formula  space group  system  functional  remark  result  experimental value
B2 RuAl  #221  (110) surface plane, 10.5 Å film  revPBE  doubtful: it includes the strain energy of another functional's geometry  surface energy γ 2.1 J m⁻²  -
SnPtS2Se2  Pm  sheet, 1 layer  PBE+D3(BJ)  -  E_f -0.3 eV per atom  -
Ga3AlN3As  #156  C_{N} center (site 3 of 3), 1 in 12  PBE  -  energy of substitution 1.0 eV  -
Sc6InN7  #166  neutral v_{Sc} center (site 1 of 3), 42-atom cell  LDA  doubtful  net spin magnetic moment per cell 1.064 Bohr magnetons  -
ordered Sc0.5Al0.5N  #156  (11-20) surface plane, 5.0 Å film  PBEsol  -  EA 2.6 eV  -
Au2SnTe3  #44  (100) surface plane, 4.6 Å film  PBE  doubtful: it includes the strain energy of another functional's geometry  surface energy γ 0.2 J m⁻²  -
NaBiS2  #166  (11-20) surface plane, 4.0 Å film  r²SCAN  -  EA 2.4 eV  -
ordered HgAl0.5In1.5Te4  #5  -  PBE+D3(BJ)  doubtful: it includes the strain energy of another functional's geometry  E_f -0.2 eV per atom  -
Ag2Nb4O11  #161  Cl_{O} center (site 5 of 5), 1 in 22  r²SCAN  -  energy of substitution 4.4 eV  -
rock-salt ZrN  -  P_{N} center, 1 in 16  r²SCAN  doubtful  energy of substitution 3.3 eV  -
Al2InGa3N3P3  P31m  neutral Ga-on-Al antisite, 36-atom cell, from the pure elements  r²SCAN  -  defect formation enthalpy ΔH_f 1.4 eV  -
MoGaAs  #107  (100) surface plane, 4.9 Å film  r²SCAN  -  DOS within ~0.2 eV of E_F 0.479 states/eV per atom  -
TaS2  #166  -  vdW-DF-cx  -  average volume per atom 19 Å^3/atom  TaS2 (Fmm2): volume 35.06 Å³/atom (diffraction)
C40 TaSi2  -  -  PBEsol  doubtful: it includes the strain energy of another functional's geometry  E_f -0.6 eV per atom  formation enthalpy -0.403 eV/atom (298 K)
NbMoAs2  P-3m1  neutral As vacancy (site 2 of 2), 32-atom cell  PBE  -  DOS within ~0.4 eV of E_F 0.565 states/eV per atom  -
L10 PdZn  #123  -  PBE  -  DOS within ~0.2 eV of E_F 0.225 states/eV per atom; average Fermi velocity 10.50 10⁵ m/s  -